First-principles data

- MnFeNi₂ (space group P4/mmm), -3% (001) biaxial strain: RPBE magnetization M 0.00 μB/atom
- hexagonal FeTe (space group P63/mmc): MS2 magnetization M 0.69 μB/atom
- MnRuPtNi₅ (space group Immm): PBEsol magnetization M 0.96 μB/atom
- IrCo (space group C2/m): PBEsol magnetization M 0.84 μB/atom
- MgVB3O7 (space group Cmme): r2SCAN magnetization M 0.00 μB/atom
- Ni4Au2Ge7 (space group C2/m): PBE magnetization M 0.00 μB/atom
- BaCrSb₂ (space group I4/mmm), uniaxial strain ε = +2.4% along [100]: PBE magnetization M 0.00 μB/atom
- MnCoPt3Pd3 (space group P-4m2), -1.2% uniaxial strain along [001]: PBEsol magnetization M 0.94 μB/atom
- Sr₃Mn₂O₈ (space group R3̄m), lattice fixed to that of Ba₃Mn₂O₈: PBEsol magnetization M 0.31 μB/atom
- CoFe (space group R3̄m): WC magnetization M 1.82 μB/atom [measured: CoFe (ordered CsCl type, Pm-3m): saturation moment per atom 2.5 μB (298 K, atomically ordered, approximate value)]
- Fe₂PtNi (space group Pmmm), uniaxial strain ε = +1.2% along [010]: LDA magnetization M 1.56 μB/atom
- hcp Ni (space group P63/mmc): WC magnetization M 0.65 μB/atom [measured: Ni (Fm-3m): saturation moment per atom 0.606 μB (extrapolated to 0 K)]
- Sr₃CoVO₇ (space group Aea2): PBE+U magnetization M 0.00 μB/atom
- WCrCN (space group I4̄m2), under 6 GPa pressure: r2SCAN magnetization M 0.60 μB/atom
- CoNi₇Al₈ (space group Pmmm), +1% (001) biaxial strain: PBEsol magnetization M 0.03 μB/atom
- Ni₃CoN (space group R3m): revTPSS magnetization M 0.20 μB/atom
- D03 Fe3Ga (space group Fm-3m): PBEsol magnetization M 1.48 μB/atom
- TlNiZrF₇ (space group Cmcm): PBE+U magnetization M 0.20 μB/atom
- MgVPCl (space group P4/mmm), (001)-plane biaxial strain: -2.25%, cell clamped out of plane: PBE magnetization M 0.00 μB/atom
- FeCoB₂ (space group P2₁/m), +2.4% (010) biaxial strain: PBEsol magnetization M 0.00 μB/atom
- MnPtCoPd (space group P4mm): LDA (VWN) (remark: not the ground state) magnetization M 1.58 μB/atom
- CaMn₄O₈ (space group R3̄m), -0.5% (0001) biaxial strain: PBE magnetization M 0.77 μB/atom
- Cr2VTe4 (space group C2/m), -1% biaxial strain in the (001) plane: PBEsol magnetization M 1.04 μB/atom
- Ce₃Sn (space group Pm3̄m): PBE magnetization M 0.73 μB/atom
- Au₂CdMnCl₆ (space group R3): PBE magnetization M 0.50 μB/atom
- TlTiOSe (space group Pmm2): r2SCAN magnetization M 0.11 μB/atom
- FePtCo₆ (space group P4/mmm): RPBE magnetization M 1.61 μB/atom
- CuGaO₂ (space group P3m1), under 4 GPa pressure: r2SCAN+D4 magnetization M 0.05 μB/atom
- Fe9PtPd2 (space group Cmmm): PBEsol magnetization M 2.06 μB/atom
- Pt₃Fe (space group P4/mmm), (001)-plane biaxial strain: +3.6%, cell clamped out of plane: PBE magnetization M 0.00 μB/atom [measured: unstrained Fe0.25Pt0.75 (alloy, Fm-3m): saturation moment per atom 0.94 μB (4.2 K, magnetization)]
- VW2NbS8 (space group Pmm2): PBE magnetization M 0.11 μB/atom
- EuGe₂ (space group P3̄m1): PBE magnetization M 2.30 μB/atom